DFT results

galena (PbS) (at a pressure of 3 GPa) was studied in rSCAN (remark: without LO-TO splitting), where its highest Γ-point phonon frequency equals 98 cm-1. In experiments on PbS (Fm-3m) at ambient pressure, the highest zone-centre phonon is 65.04 cm⁻¹ (300 K, zone-centre TO phonon).

Within AM05, Mo (space group Im-3m) is found to have an atomic volume of 15.3 Å³ per atom. Measurements on it find a volume of 15.57 Å³/atom (diffraction).

Within PBEsol+D3(BJ), PbCaH$_{4}$ (space group No. 31) is found to have a density of states within about 0.4 eV of the Fermi energy of 0.040 states/eV per atom.

Within RPBE, VN (space group P63/mmc) (+1% biaxial strain in the (0001) plane) is found to have a density of states within about 0.2 eV of the Fermi energy of 0.402 states/eV per atom and an average v$_{F}$ of 2.856 10⁵ m/s.

Within DFT-r2SCAN, NaRh3Mn2O8 (space group R3m) is found to have a magnetic moment of 0.57 μB/atom.

B$_{3}$N$_{2}$Sb (space group No. 157) was studied in rev-vdW-DF2 (remark: without LO-TO splitting), where its highest Γ-point phonon frequency equals 1106 cm-1.

Within DFT-PBEsol, Al2Ti (space group Fm-3m) is found to have an atomic volume of 19.4 Å³ per atom. In experiments on Al2Ti (Cmmm), the volume is 16.09 Å³/atom (diffraction).

Within PBE+U, SrEu$_{2}$Au$_{2}$ (space group No. 148) is found to have a lattice parameter along the a axis of 9.627 angstrom and a length of lattice vector c of 18.41 angstrom.

A nanosheet of HfSSe was studied in DFT-PBEsol, where its average nearest-neighbor distance equals 2.574 angstrom, its out-of-plane distance between the outermost atoms equals 3.019 angstrom, its lattice parameter along the a axis equals 3.655 angstrom and its average Hf-site bond length (6 nearest neighbors) equals 2.596 angstrom.

PbSb2O6 (space group R-3m) (at 3 GPa) was studied in B3LYP, where its theoretical smallest direct gap equals 3.897 eV.

ZrTi3N4 (space group Pm-3m) (+2% uniaxial strain along [001]) was studied in revPBE, where its theoretical energy gap equals 0.00 eV.

Within SevenNet-l3i5 (machine-learned potential), ZrWC$_{2}$ (space group No. 187) (+1.2% isotropic strain within the (0001) plane) is found to have an atomic volume of 12.3 Å³ per atom.

PtPdTeSe$_{3}$ (space group No. 7) (+3% isotropic strain within the (001) plane) was studied in optB88-vdW (remark: doubtful: it relaxed to a cell whose proportions differ from the given one's by over 8%), where its atomic volume equals 25.8 Å³ per atom.

La$_{2}$FeAlO$_{6}$ (space group No. 148) was studied in DFT-HSE06, where its largest on-site spin moment equals 2.787 Bohr magnetons.

FeNi (space group No. 221) was studied in DFT-PBE, where its density of states within about 0.2 eV of the Fermi energy equals 1.600 states/eV per atom, its spin polarization near E$_{F}$ equals -80.97 % and its largest on-site spin moment equals 2.835 Bohr magnetons. Experiment gives Fe0.5Ni0.5 (alloy, Fm-3m) an ordered moment of 2.6 μB (for Fe, neutron diffraction and magnetometry).

Within HSEsol, Al2PSb (space group R3m) is found to have a theoretical energy gap of 1.03 eV.